Computed values

Crystal & Symmetry & System & Method & Remark & Result & expt. \\
\hline
YSc4InN6 & Cm & - & PET-OMAD-S+D3(BJ) (machine-learned potential) & - & cell volume per atom 12 Å3/atom & - \\
AuGaMo$_{2}$ & P4/mmm & - & revPBE & - & cell volume per atom 16 Å3/atom & - \\
MoNbSe$_{4}$ & P$\bar{6}$m2 & pressurized to 8 GPa & GGA-PBEsol & - & DOS near E$_{F}$ (about ±0.2 eV) 0.424 states/eV per atom & - \\
NbSe$_{4}$Ti & R$\bar{3}$m & - & GGA-PBEsol & - & DOS near E$_{F}$ (about ±0.2 eV) 0.766 states/eV per atom & - \\
Fe2O3 & R-3c & - & GGA-PBEsol & doubtful: the run may have ended in a false, metastable or unconverged electronic or spin state & cell volume per atom 9 Å3/atom & volume 10.04 Å³/atom (diffraction) \\
InGa3S4 & P3m1 & - & SevenNet-0+D3(BJ) (machine-learned potential) & without LO-TO splitting & highest phonon wavenumber at q = 0 (without LO–TO splitting) 324 1/cm & - \\
ordered Sn$_{0.625}$Ge$_{0.375}$ & Cm & +2% strain applied along the [010] axis & GGA-PBEsol & - & DOS near E$_{F}$ (about ±0.2 eV) 0.091 states/eV per atom; E$_{strain}$ 2.476 meV per atom; σ$_{uniaxial}$ (tensile > 0) 1.379 GPa & - \\
Al6P5As & R3 & - & GGA-PBE & - & heat of formation -0.6 eV/atom & - \\
NaCl-type SeSr & - & - & HSE & - & calculated band gap 3.5 eV & band gap 3.81 eV (NaCl type, single crystal, 2 K, indirect, X conduction band to Gamma valence band) \\
BiO$_{3}$Sc & P4mm & pressurized to 16 GPa & MACE-MPA-0 (machine-learned potential) & - & softest optical mode frequency at q = 0 (negative if unstable) -112.9 1/cm & - \\
AlGaInP$_{3}$ & P3m1 & - & PET-MAD-S 1.6+D3(BJ) (machine-learned potential) & without LO-TO splitting & highest phonon wavenumber at q = 0 (without LO–TO splitting) 441 1/cm & - \\
Al$_{2}$GaMn$_{2}$Si & P4mm & - & PET-OMat-S (machine-learned potential) & without LO-TO splitting & highest phonon wavenumber at q = 0 (without LO–TO splitting) 352 1/cm & - \\
TaW & P2/m & -0.5% strain applied along the [100] axis & GGA-PBEsol & - & calculated band gap 0.0 eV & - \\
Hf$_{2}$LaNaO$_{6}$ & I$\bar{4}$2m & - & r²SCAN & - & cell volume per atom 13 Å3/atom & - \\
hexagonal HgO & P3$_{1}$21 & - & HSE & - & calculated direct band gap 2.416 eV & - \\
NiSi$_{2}$Ta & P4/mmm & - & WC & doubtful: it includes the strain energy of another functional's geometry & heat of formation -0.3 eV/atom & - \\